DFT results

When MnP-type NiSi [Pnma] (ε_biax = -1.5% in the (001) plane) is calculated with r²SCAN, the volume is 11.7 Å³ per atom. Measurements on unstrained NiSi (Pnma) find a volume of 12.10 Å³/atom (diffraction).
When Cd2AsBr [P3m1] is calculated with PBE+D3(BJ), the volume is 30.9 Å³ per atom.
When Al2GaPAs2 [P3m1] (ε_biax = +1% in the (0001) plane) is calculated with WC, the volume is 22.4 Å³ per atom.
We ran GGA-PBEsol on MoFeNi2P2 [Amm2] (+1% biaxial strain in the (001) plane) and found that its volume is 11.5 Å³ per atom.
We ran PET-OMat-S+D3(BJ) (machine-learned potential) on the lithium phosphide Li2P3 [C2/m] and found that its volume is 18.0 Å³ per atom.
When MoNbS2Se2 [P3m1] (ε_biax = -0.8% in the (0001) plane) is calculated with GFN1-xTB (tight binding), the volume is 17.7 Å³ per atom.
We ran GGA-PBEsol on the barium niobium tin oxide Ba2NbSnO6 [Fm-3m] (at a pressure of 6 GPa) and found that its volume is 13.4 Å³ per atom.
We ran PBE+U on the manganese tungsten oxide Mn2W2O7 [C2/m] and found that its volume is 13.9 Å³ per atom.
When MoWS3Se [P3m1] (ε_biax = +0.8% in the (0001) plane) is calculated with PET-OMat-S+D3(BJ) (machine-learned potential), the volume is 18.3 Å³ per atom.
We ran GGA-PBEsol on the magnesium zinc oxide Mg2Zn3O5 [R3m] (at a pressure of 4.5 GPa) and found that its volume is 11.5 Å³ per atom.
When Cd3SnSe2Te2 [C2/m] (ε_biax = +1% in the (001) plane) is calculated with GGA-PBEsol, the volume is 25.8 Å³ per atom.
We ran GGA-PBE on α-Si3N4 [P31c] (ε_biax = +2% in the (0001) plane) and found that its volume is 11.0 Å³ per atom. As measured, unstrained Si3N4 (P31c) has a volume of 10.49 Å³/atom (diffraction).
When ReHfS2Te2 [P3m1] is calculated with PBE+D3(BJ), the volume is 22.5 Å³ per atom.
When the Fe-Pt-Ni compound FePtNi2 [Fm-3m] is calculated with EAM (force field), the volume is 11.5 Å³ per atom.
When Ba4HfO6 [R-3c] is calculated with PET-OMat-S+D3(BJ) (machine-learned potential), the volume is 18.5 Å³ per atom.
We ran PBE+U on Cr2Sr5SbO10 [I4/mmm] and found that its volume is 14.4 Å³ per atom.